Benchmark for C12H8MnN10 (P-1)

Volume: calculated: r2SCAN+rVV10 11.29 Å³/atom | expt.: 12.55 Å³/atom (293 K, diffraction)